Task: estimate the RPBE result for Pd_Ti in TiSi2 [#70] (a shortest, b intermediate, c longest) (remark: not checked against measurements).
Answer: relative formation energy of Pd (most stable site = 0) under extreme Ti-rich conditions, at which a native defect forms at no energy cost 1.23 eV, relative formation energy of Pd (most stable site = 0) under extreme Si-rich conditions, at which a native defect forms at no energy cost 0.00 eV and formation energy relative to the most stable Pd site, at the midpoint of the chemical potential range 0.00 eV

Task: estimate the HSE06 ΔSCF on r²SCAN+rVV10 geometries result for an N atom (bonded to 2 H and C, and to Ga of the surface; donating an H bond to N) of intact adsorbed aniline on clean GaN(10-10) (adsorbed at a surface density of 1.01 × 10¹⁴ per cm²) (remark: not checked against measurements).
Answer: shift in nitrogen 1s binding energy from that of nitrogen bonded to 2 H and C in gaseous aniline 0.52 eV

Q: What does DFT-r2SCAN give for the Σ15 (5-12)[11-2] symmetric tilt grain boundary in L12 Al3Sc?
A: The radius of the largest sphere that contains no nucleus is 2.46 Å.

Q: What does ωB97M-V//PBE0-D3(BJ) give for the gas-phase reaction Ge(OtBu)2 → Ge(OtBu) + OtBu (remark: not checked against measurements)?
A: The bond dissociation enthalpy (BDE) at 298 K is 384.0 kJ/mol, the Gibbs free energy of reaction at 298 K and 1 bar is 327 kJ/mol, the Gibbs free energy of reaction at 500 K and 1 bar is 286 kJ/mol and the Gibbs free energy of reaction at 700 K and 1 bar is 245 kJ/mol.

Q: What does PBEsol ΔSCF on r²SCAN+rVV10 geometries give for a C atom (bonded to 3 H and C; one of 2 alike) of intact adsorbed AlMe2(OiPr) on Mo(110)-(2×1)-O (θ = 1/2, 3-fold hollow sites) (adsorbed at a surface density of 0.89 × 10¹⁴ per cm²) (remark: its lab check passed, but had no case like this; at best metastable, as a reacted form is lower)?
A: The C 1s core-level binding energy relative to EF (calibrated against one experimental peak) is 284.44 eV.

Task: estimate the r²SCAN+rVV10 result for interstitial As in α-GeTe [R3m].
Answer: shortest As–Te separation, defect charge +1 2.48 Å, shortest As–Te separation, defect charge 0 2.48 Å and shortest As–Te separation, defect charge -1 2.48 Å

Task: estimate the LAK on r²SCAN geometries result for an In atom (neighbours O at 2.08, 2.09, 2.14, 2.18 and 2.19 Å; nearest metal Zn at 3.07 Å; 4.25 Å from the defect) at interstitial H (charge 0; as H on metal; nearest metals Zn at 1.7 Å, In at 2.3 Å, Zn at 2.4 Å, Zn at 2.6 Å and In at 3.2 Å) in non-crystalline In-Zn oxide of metal composition In:Zn = 2:1 (remark: a learned potential made the glass; the structure isn't a minimum in HSE06; the isotropic part lacks core polarization; this form is never the stable one in HSE06).
Answer: ¹¹⁵In hyperfine tensor average (Axx + Ayy + Azz)/3 -63.4 MHz, ¹¹⁵In hyperfine interaction along the principal axis of weakest coupling -62.0 MHz, principal hyperfine parameter Aii of ¹¹⁵In (second largest in magnitude) -63.7 MHz and ¹¹⁵In hyperfine coupling tensor principal component (largest in magnitude) -64.6 MHz

Q: What does ωB97M-V without VV10//ωB97X-D3(BJ) give for gaseous IrF(CO)2 (name: dicarbonylfluoroiridium) (remark: not checked against measurements)?
A: The isotropic static electronic polarizability is 9.43 Å^3.

Task: estimate the LC-ωPBE + transition-state theory with a kT/h prefactor result for a Si dangling bond (Si₂Ge back-bonds) near the interface of SiO2 with Si0.5Ge0.5(001) strained to the Si lattice (0.8 Å into the Si0.5Ge0.5 from interface 2, total charge 0, reaction: Si• + H2O → Si-OH + H) (remark: one path at one site in one model; the bonds that change differ from those named; the released atom ends up bonded, not free; an end point may not be fully relaxed; not checked against measurements).
Answer: log₁₀ of the forward reaction rate (s⁻¹) including zero-point energy at 125 °C 1.8, log₁₀ of the forward reaction rate (s⁻¹) including zero-point energy at 400 °C 6.5, log10(k_reverse [s⁻¹]) at 125 °C, incl. ZPE -4.9 and log10(k_reverse [s⁻¹]) at 400 °C, incl. ZPE 2.6

Q: What does DFT-PBEsol give for lanthanum-doped tetragonal HfO2 (space group P42/nmc) with La on 12.5% of its cation sites and compensating vacancies on 3.12% of its O sites (film constrained in plane to the (001) net of the polar phase, biaxially strained by -2%, own lowest-energy orientation, alloy modeled by one Hf28La4O62 SQS) (remark: not checked against measurements; the tetragonal cell is distorted, and is tetragonal only on average)?
A: The average high-frequency dielectric constant ε∞ is 5.09.

Q: What does HSE06 on r²SCAN geometries give for an O atom (bonded to 3 In and 1 Ga; 2.96 Å from the defect) at interstitial H (charge -1; as a hydroxyl; nearest metals Ga at 2.5 Å, In at 2.5 Å, Ga at 2.6 Å, Ga at 3.0 Å and Ga at 3.0 Å) in non-crystalline In–Ga–Zn oxide with [In]:[Ga]:[Zn] = 2:3:1 (remark: such values missed their lab check; a learned potential made the glass; it may ionize in a larger cell; metals trap two of the electrons, and in HSE06 such forms are almost never as stable as charge +1)?
A: The ¹⁷O quadrupole coupling C_Q (eQV_zz/h) is 3.36 MHz.

Task: estimate the DFT-HSE06 result for amorphous indium zinc oxide (1:2 In:Zn) with one O replaced by N (at an O site with original bond lengths of 1.92, 1.99 and 2.06 Å (Zn–O) and 2.28 Å (In–O)) (remark: a learned potential made the glass; not checked against measurements, and a related check on crystals missed; the RPA puts such levels lower in energy; one site in one model).
Answer: (+/-) CTL below the CBM 0.19 eV

Q: What does rev-vdW-DF2 give for an ordered monolayer of the thiol C11H22S (R-SH → RS* + H*, R = undec-10-enyl, H* on a surface anion) on Al2O3(0001) (α phase, clean surface) (2.56 molecules/nm², 1 per cell) (remark: this kind of calculation missed its lab check; such changes were mostly too negative)?
A: The ΔΦ (vacuum level shift, no band bending) is 0.70 eV.

Task: estimate the r²SCAN+rVV10 result for the etch step (*O)3Si(SH) + HF(g) + H2O(g) → (*O)3SiF + H2O(g) + H2S(g) (HF replacing SH, with H2O as the proton's relay) on α-cristobalite SiO2(101) surface with 4.9 single silanols/nm² (1.63 nm² supercell).
Answer: ZPE correction to the activation energy from the adsorbed state -0.05 eV, ZPE correction to the transition-state energy relative to the separated reactants 0.13 eV, vibrational zero-point term in the energy of co-adsorption of both unreacted molecules 0.18 eV and ZPVE term in ΔEr (sep. reactants → sep. products) -0.03 eV

Experimentally, YCuPb (P63mc) has a = 4.559, c = 7.333 Å (X-ray powder diffraction).
Q: What does DFT-r2SCAN give for YCuPb [#186]?
A: The lattice constant a is 4.578 Å and the c is 7.404 Å.

Task: estimate the DFT-r2SCAN result for W segregated at the Σ5 (310)[001] symmetric tilt grain boundary in fcc Cu (solute coverage of one atom per 0.81 nm²) (remark: not checked against measurements).
Answer: energy change on moving the solute from a substitutional site in bulk Cu to the free-surface site where cleavage leaves it 0.91 eV